Computed values

| formula | symmetry | functional | remark | net magnetization [Bohr magnetons per atom] | experiment |
|---|---|---|---|---|---|
| Na₃SbAs₂F₁₈ | P312 | DFT (r2SCAN) | - | 0.00 | - |
| Co₂YH₆ | Fm3̄m | DFT (PBEsol) | - | 0.00 | - |
| SnCaNa₅Sb | P6̄m2 | r²SCAN+rVV10 | - | 0.00 | - |
| Ga₃MgBa₂ | P6/mmm | DFT (r2SCAN) | - | 0.12 | - |
| ZrHg5Cd3 | I4mm | r²SCAN+rVV10 | - | 0.00 | - |
| calcium iridate (CaIrO₃) | Cmcm | r²SCAN+rVV10 | the magnetic order is undecided | 0.00 | saturation moment per atom 0.008 μB (polycrystal, 5 K, SQUID magnetometry) |
| rock-salt rubidium chloride | - | hybrid DFT (HSE06) | - | 0.00 | - |
| Ca₂Na₂I₃Br₃ | R3 | BEEF-vdW | - | 0.00 | - |
| Li2CuAl | P4/nmm | r²SCAN+rVV10 | - | 0.00 | - |
| AuNdAs₂ | Pnma | r²SCAN+rVV10 | 4f moments left out | 0.00 | - |
| zinc selenate (ZnSeO₄) | I4̄ | DFT (r2SCAN) | - | 0.00 | - |
| Cr₂GaRbO₈ | C2/m | DFT (r2SCAN) | - | 0.00 | - |